{"compound": "VNO2F6", "space_group": "Cmmm", "system": "at 2 GPa", "method": "HSE06+D3(BJ)", "average volume per atom [A^3/atom]": 12}
{"compound": "rhombohedral KBrCl2", "space_group": "R-3m", "method": "PBEsol0", "average volume per atom [A^3/atom]": 39}
{"compound": "orthorhombic PtGe2", "space_group": "Pnnm", "method": "r2SCAN+rVV10", "average volume per atom [A^3/atom]": 18, "measured": "volume 17.39 Å³/atom (diffraction)"}
{"compound": "tetragonal Zn2RuY", "space_group": "I4/mmm", "method": "r2SCAN", "average volume per atom [A^3/atom]": 17}